First-principles data

compound & symmetry & case & lab value & method & result \\
\hline
MgFe$_2$O$_4$ (magnesium ferrite) & P4$_1$22 & - & MgFe2O4 (spinel, Fd-3m): ordered moment = 3.89 μB (for Fe, Fe3+ on tetrahedral A site, 14 mol% Mg on A sites, neutron diffraction), saturation magnetisation = 0.14 T & r²SCAN+U & largest atomic moment 3.93 μB; magnetisation 0.00 T; lead of parallel spins over the best other order -220 meV per magnetic atom \\
GaY & Cmcm & - & formation enthalpy = -140 kJ/mol (powder, high-temperature direct synthesis calorimetry) & r2SCAN meta-GGA & energy of formation -0.77 eV per atom \\
Ag8ScGa7O16 & C2/m & - & - & r²SCANh & volume 12.1 Å³ per atom \\
ZnZr$_2$As & P2$_1$/m & (100) surface plane & - & r2SCAN meta-GGA & surface energy 1.27 J/m² \\
BaMoP$_2$O$_8$ & C2/m & - & - & HSE06 hybrid DFT & energy of formation -2.51 eV per atom \\
reidite (zirconium orthosilicate) & I4$_1$/a & neutral Va$_{Si}$, Si-rich & - & r2SCAN meta-GGA & defect formation energy 13.47 eV \\
InCo$_2$Y$_2$ & P4/mbm & - & - & r2SCAN meta-GGA & net moment 0.40 μB per atom \\
MgGeTeO$_6$ & P4$_2$nm & (100) surface plane & - & r2SCAN meta-GGA & ionization potential 8.24 eV \\
Pt$_2$Si (diplatinum silicide) & I4/mmm & - & - & r²SCAN+rVV10 & net moment 0.00 μB per atom \\
Al$_{15}$TaSb$_{12}$As$_4$ & R3m & - & - & r²SCAN+rVV10 & energy of formation -0.22 eV per atom \\
Ga$_3$Co$_2$Ti$_3$ & P-4m2 & (001) surface plane, slab: large & - & RPBE & adsorption energy of C by RPBE 1.08 eV; adsorption energy of O by RPBE -1.53 eV; adsorption energy of C less that of O by RPBE 2.612 eV \\
InNaTe$_2$ & I4/mcm & - & - & DD-r²SCANH with spin-orbit coupling & excess of the least direct gap over the band gap by DD-r2SCANH 0.27 eV \\